When SmMoFe11 [Imm2] is calculated with r²SCAN (remark: 4f levels left out), the computed band gap is 0.00 eV. We ran DFT-LDA on YCoGa [Pnma] (compare: mixture) and found that its LDA equilibrium volume is 16.48 Å^3/atom, its LDA formation energy is -0.568 eV per atom and its largest magnetic moment on any atom from DFT-LDA is 0.00 μ_B. When trigonal Mg5Te4Se [P3m1, #156] is calculated with r²SCAN+rVV10, the total magnetic moment per atom is 0.00 μ_B/atom. We ran r²SCAN+rVV10 on monoclinic Cu2ZnSnTe2Se2 [C2, #5] and found that its formation energy is -0.34 eV per atom. When triclinic CuV2O6(1 0 -1) [P-1, #2] is calculated with r²SCAN, the valence band maximum below the vacuum level is 7.41 eV. We ran r²SCAN+rVV10 on Mg3TeSe2 [Cc] and found that its V/N is 28.3 Å^3/atom. We ran HSE on triclinic Ga2GeO5 [P-1, #2] and found that its computed band gap is 4.67 eV. When CdZn4Se4S [Imm2] is calculated with a photovoltaic cell's simulation (drift-diffusion, with HSE06's gap and AMSET on r²SCAN's bands), the power conversion efficiency under lamp illumination is 11.8 %, the fill factor (FF) under the lamp is 83 %, the I_sc per watt of incident lamp light is 114 mA/W and the open-circuit photovoltage under lamp light is 1.25 V. When orthorhombic Ba3InAs3 [Pnma, #62] is calculated with r²SCAN+rVV10, the formation energy is -1.23 eV per atom. When monoclinic Na2AuBi2 [C2/m, #12] is calculated with HSE, the computed band gap is 0.00 eV. We ran r²SCAN on hexagonal MnPtAl [P63/mmc, #194] and found that its largest atom-resolved magnetic moment is 3.96 μ_B, its magnetisation μ_0M is 1.05 T, its Fermi-level spin polarization magnitude is 1 % and its energy of the lowest non-ferromagnetic order relative to the ferromagnetic state is 5 meV per magnetic atom. We ran r²SCAN on orthorhombic LiCaGe2(1 0 3) [Pnma, #62] and found that its E_surf is 0.65 J/m^2. Experiment gives LiPN2 (I-42d) a volume of 9.31 Å³/atom (diffraction). When LiPN2 [I-42d] is calculated with HSE, the V/N is 9.2 Å^3/atom. When tetragonal Ti3S [I-4, #82] is calculated with r²SCAN, the formation energy is -0.89 eV per atom. When BeCdGe2As4 [I-4] is calculated with DD-RSH-CAM with spin-orbit coupling, the computed difference between the lowest direct and fundamental band gaps (E_dir − E_g) in DD-RSH-CAM is 0.12 eV. We ran r²SCAN on hexagonal Be3N2 [P63/mmc, #194] and found that its total magnetic moment per atom is 0.00 μ_B/atom. We ran r²SCAN on Ga4SnS7 [Pmn21] and found that its total magnetic moment per atom is 0.00 μ_B/atom. In experiments on NiPtF6 (R-3), the Curie temperature is 8 K. We ran r²SCAN+U fit to orders, Monte Carlo on rhombohedral NiPtF6 [R-3, #148] (couplings: orders, transition: Curie, tesla: 5) and found that its Curie temperature from energy mapping is 11 K. When orthorhombic VMnB3 [Cmcm, #63] is calculated with r²SCAN, the total magnetic moment per atom is 0.00 μ_B/atom. We ran r²SCAN on the (310) surface of SrAg9Al2 [I41/amd] and found that its E_surf is 0.94 J/m^2. We ran HSE on monoclinic Li4(OH)3Br [P21/m, #11] and found that its total magnetic moment per atom is 0.00 μ_B/atom. We ran derived from diffusion Monte Carlo on cohesion (with LDA's fixed nodes) and from the RPA on formation and cohesion (on r²SCAN's orbitals) on orthorhombic SbSeBr [Pnma, #62] and found that its RPA underestimation of the cohesive energy is 0.10 eV per atom. When tetragonal MgHgPb2As4 [I-4, #82] is calculated with HSE, the computed band gap is 0.00 eV. We ran r²SCAN on trigonal MnCoCuGe2(10-12) [P3m1, #156] and found that its E_surf is 1.24 J/m^2.